First-principles data

Formula, Symmetry, System, measured, Functional, Remark, Result
Li2SrCaN2, P21/m, -, -, r2SCAN meta-GGA, -, calculated smallest valence-to-conduction band separation at the same k-point 1.56 eV
triclinic CrUO₅(SO₄), P-1, -, -, HSE06 hybrid DFT, -, calculated smallest valence-to-conduction band separation at the same k-point 3.36 eV
CrB-type VB (130) surface, -, -, -, r2SCAN+rVV10, -, specific surface energy 4.4 J/m²
orthorhombic CdPbSb₂P₁₂, Pnma, -, -, r2SCAN meta-GGA, -, density 3.98 g cm⁻³; ΔE vs. competing phases 69 meV/atom; crystal binding energy relative to isolated atoms 3.12 eV atom⁻¹
hexagonal RaPdZn (10-11) surface, P-6m2, -, -, r2SCAN meta-GGA, -, specific surface energy 0.5 J/m²
Ba in a 10 nm thick Ga₂₀In₁₆N₃₆ layer, -, -, -, "HSE06 configuration-coordinate curves, with band edges from PBE+U shifted to HSE06", -, capture barrier for electrons 0.0226 eV
trigonal ordered Ge₀.₇₅Si₀.₂₅O₂, P3₂21, -, -, r2SCAN meta-GGA, -, ΔHf -2.1 eV atom⁻¹
trigonal HfBrCl (0001) surface, P-3m1, -, -, "HSE06, with the vacuum from r2SCAN+rVV10", -, "ionisation energy calculated with HSE06 3.99 eV; EA (HSE06, most stable surface) 2.71 eV"
Ir2GaB2, I4/mmm, (101) surface, -, DFT (PBE), -, work function Φ 4.6 eV
"GaSb:Be ([Be] = 10^19.65 cm⁻³, growth temperature 700 °C, anion share 0.73)", -, -, -, r2SCAN, "in holes, at the solubility limit", log10 of the maximum achievable doping in cm⁻³ 20.54
"SiC: 4H-SiC with 1 C, 1 O and 1 P added, in charge state −1, structure 0e2bc9", -, -, -, PBEsol, -, E_rel (start = 0) 0.12 eV
monoclinic CrCl₂, C2/m, -, -, r2SCAN+rVV10, -, calculated smallest valence-to-conduction band separation at the same k-point 1.25 eV
Pb(OH)Cl, C2/m, -, volume = 17.49 Å³/atom (diffraction), r2SCAN+rVV10, -, average volume per atom 17 Å³/atom
"Si: the Si(001) surface with 1 B, 2 Cl and 2 H added, structure dbf428", -, -, -, r2SCAN meta-GGA, -, E_rel (start = 0) 0.21 eV
hexagonal HfS₂, P6₃/mmc, -, -, r2SCAN+rVV10, -, net magnetic moment μ 0.0 μ_B/atom
sinhalite (MgAlBO₄), -, "neutral vacant Mg site (VMg), at the Mg-rich extreme", -, r2SCAN meta-GGA, -, energy of formation 10.5 eV
hexagonal KZnP, P-6m2, "gap: HSE06, wavelength: 589, thickness: 500", -, "r2SCAN with independent particles and HSE06's gap, where absorption reaches 1 per μm", "by direct transitions alone, 0.14 eV above the indirect gap", optical absorption edge taken at α = 1 μm⁻¹ 1.71 eV
rhombohedral NaScZrTe₄, R3m, -, -, r2SCAN+rVV10, -, ΔHf -1.2 eV atom⁻¹
monoclinic Bi₅VO₈(AsO₄)₂, P2, -, -, r2SCAN+rVV10, -, net magnetic moment μ 0.0 μ_B/atom
orthorhombic LaAu₂, Imma, -, -, r2SCAN+rVV10, -, average volume per atom 24 Å³/atom
monoclinic Tl₂Zn₃O₄ (11-1) surface, C2/c, -, -, r2SCAN+rVV10, -, specific surface energy 0.6 J/m²
tetragonal Os₂IrB₂, I4/mmm, -, -, DFT-LDA, -, net magnetic moment μ 0.0 μ_B/atom
rhombohedral Sc₂PCl₂, R-3m, -, -, vdW-DF3-opt2, -, density 3.06 g cm⁻³; ΔE vs. competing phases -53 meV/atom; density of states at the Fermi level 0.29 per eV per atom
YRhAl2, Cmcm, -, -, r2SCAN meta-GGA, -, net magnetic moment μ 0.0 μ_B/atom